Computed values

B20 osmium monosilicide(001) surface, 4.7 Å film by PET-MAD-S 1.6 (machine-learned potential) -> surface energy γ 2.82 J/m²
VMoCo2Si2 (P-4m2) by DFT-PBE -> calculated energy band gap 0.00 eV
SnNiAs2(11-20) surface (R3m), 6.0 Å film by DFT-PBE -> ionization potential 4.51 eV
Ge2SiC(11-20) surface (P3m1), 3.5 Å film by DFT-r2SCAN -> electron affinity (EA) 4.41 eV
NbTaO5 (Pm), hydrogen at the oxygen position (next to 2 Ta), 1 in 20 by DFT-r2SCAN -> substitution energy 4.13 eV
orthorhombic divanadium pentoxide (Pmmn), freestanding sheet, 2 layers by DFT-HSE06 -> calculated minimum direct band gap 3.657 eV [measured: bulk V2O5 (Pmmn): smallest direct gap 2.3 eV (powder, diffuse reflectance)]
delta-molybdenum mononitride (P63mc), vanadium at the molybdenum position (site 2 of 2), 1 in 16 by DFT-r2SCAN -> lattice parameter a 5.725 Å, lattice parameter c 5.616 Å, mean dopant–neighbour distance over the 6 closest atoms 2.119 Å, atomic volume change ΔΩ/Ω0 -0.803 %
orthorhombic zinc germanium dinitride(100) surface, 11.0 Å film by DFT-PBE -> surface energy γ 1.52 J/m²
chalcopyrite magnesium silicon arsenide (I-42d), neutral silicon-on-arsenic antisite, 32-atom cell, from the pure elements by DFT-PBEsol -> defect formation energy 1.73 eV
Pd2Si (Pnma), Au substituting for Pd (4-fold site), 1 in 16 by DFT-r2SCAN -> lattice parameter a 6.438 Å, cell length b 3.641 Å, lattice parameter c 7.351 Å, mean dopant–neighbour distance over the 4 closest atoms 2.500 Å, atomic volume change ΔΩ/Ω0 1.075 %
Sn3CuAu2 (P63/mmc) by DFT-PBEsol -> lattice parameter a 4.260 Å, lattice parameter c 16.09 Å
PtBi2 (P31m) by MACE-MPA-0 (machine-learned potential) -> atomic volume 27.2 Å3/atom [measured: PtBi2 (Pa-3): volume 25.09 Å³/atom (diffraction)]
Sn6Cu5Au (P-3m1) by PBE+D3(BJ) -> enthalpy of formation -0.08 eV atom⁻¹
ZrTaBa2O6 (P4/mmm), neutral missing barium atom, 30-atom cell, from the pure elements by SCAN (remark: doubtful: it includes the strain energy of another functional's geometry) -> defect formation energy 2.03 eV
TaSiC2, (11-20) surface slab, about 10 Å thick (on the ordered crystal's own axes) by revPBE -> vacuum work function 3.90 eV
GdH3O3 (P63/m), (0001) surface, 7.2 Å film by DFT-PBE -> largest local magnetic moment (spin contribution) 6.794 μ_B
ordered Sr0.25Ca0.75O (R-3m) by SevenNet-l3i5 (machine-learned potential) (remark: without LO-TO splitting) -> highest Γ-point phonon frequency 476 cm⁻¹
silicon(IV) oxide(010) surface (Pna21), 14.1 Å film by DFT-PBE -> ionization potential 8.00 eV [measured: SiO2 (amorphous): ionisation energy 9.4 eV]
TiZrHf2O8 (Pm), neutral zirconium self-interstitial, 24-atom cell, from the pure elements by DFT-PBEsol -> defect formation energy 2.58 eV
Mg3Zn2HgO6 (C2) by DFT-PBEsol -> smallest interatomic separation 1.968 Å
Al4N2SbP (Pm) by DFT-PBE -> calculated energy band gap 0.00 eV
Al5N2P2As (R3m), neutral N vacancy (site 1 of 2), 30-atom cell by DFT-r2SCAN -> density of states within about 0.4 eV of the Fermi energy 0.121 states/eV per atom
zincblende cadmium monosulfide by DFT-PBEsol -> calculated energy band gap 0.89 eV [measured: band gap 2.4 eV (sphalerite)]
hafnium trisulphide (P21/m), freestanding sheet, 1 layer by PBE0@PBE -> calculated energy band gap 2.72 eV [measured: bulk HfS3 (ZrSe3 type, P21/m): optical gap 1.95 eV (diffuse reflectance spectroscopy)]